DFT results

When La (Fm-3m) is measured, the volume is 37.03 Å³/atom (diffraction). Calculations on fcc La (Fm-3m) with WC yield an average volume per atom of 34.1 Å^3/atom.
Calculations on PdNa2C2 (P-3m1, #164) (at 2.5 GPa) with DFT-PBEsol yield an average volume per atom of 16.7 Å^3/atom.
With DFT-PBE, we obtain for ScCo3C (Pm-3m) an average volume per atom of 11.0 Å^3/atom.
As measured, unstrained NiF2 (P42/mnm) has a volume of 11.11 Å³/atom (diffraction). Calculations on rutile nickel fluoride (ε_biax = +3% in the (001) plane) with DFT-PBEsol (remark: doubtful) yield an average volume per atom of 10.9 Å^3/atom.
In the lab, unstrained TaMoN (P4/nmm) shows a volume of 12.34 Å³/atom (diffraction). Calculations on TaMoN (P4/nmm) (-1.5% biaxial strain in the (110) plane) with DFT-PBEsol yield an average volume per atom of 11.9 Å^3/atom.
In experiments on unstrained NiAs (P63/mmc), the volume is 14.07 Å³/atom (diffraction). With DFT (r2SCAN), we obtain for niccolite (nickel arsenide) (ε_biax = +2% in the (10-10) plane) an average volume per atom of 14.3 Å^3/atom.
Calculations on Li2TaNbO6 (C2) with MACE-MPA-0 (machine-learned potential) yield an average volume per atom of 12.6 Å^3/atom.
Calculations on InGaAlP3 (P3m1) (+3% biaxial strain in the (0001) plane) with DFT-PBEsol yield an average volume per atom of 22.9 Å^3/atom.
With PET-OMat-S (machine-learned potential), we obtain for Ti2HfN3 (C2/c, #15) an average volume per atom of 10.4 Å^3/atom.
With DFT (r2SCAN), we obtain for ordered Hf0.5Ti0.5WO4 (Cmmm, #65) (ε_[001] = +0.5%, uniaxial) an average volume per atom of 11.4 Å^3/atom.
Experiment gives ZnCu (Pm-3m) a volume of 12.77 Å³/atom (diffraction). With PBE+D4, we obtain for ZnCu (R-3m, #166) an average volume per atom of 12.7 Å^3/atom.
Experimentally, BiScO3 (C2) has a volume of 13.73 Å³/atom (diffraction). With DFT-PBE, we obtain for BiScO3 (bismuth scandate) (R3c, #161) an average volume per atom of 14.1 Å^3/atom.
Calculations on ordered PtS0.2Se1.2Te0.6 (P3m1, #156) (ε_biax = +1% in the (0001) plane) with r2SCAN+D3(BJ) yield an average volume per atom of 21.6 Å^3/atom.
With DFT-PBEsol, we obtain for MoCrO6 (P4/mmm, #123) an average volume per atom of 12.6 Å^3/atom.
Calculations on PtIrSi2 (Pmn2_1, #31) (ε_[100] = -0.5%, uniaxial) with DFT-PBE yield an average volume per atom of 14.8 Å^3/atom.
In the lab, unstrained MgO (Fm-3m) shows a volume of 9.28 Å³/atom (77 K, diffraction). With DFT (LDA), we obtain for rock salt magnesium oxide (ε_biax = +1.6% in the (001) plane) an average volume per atom of 9.4 Å^3/atom.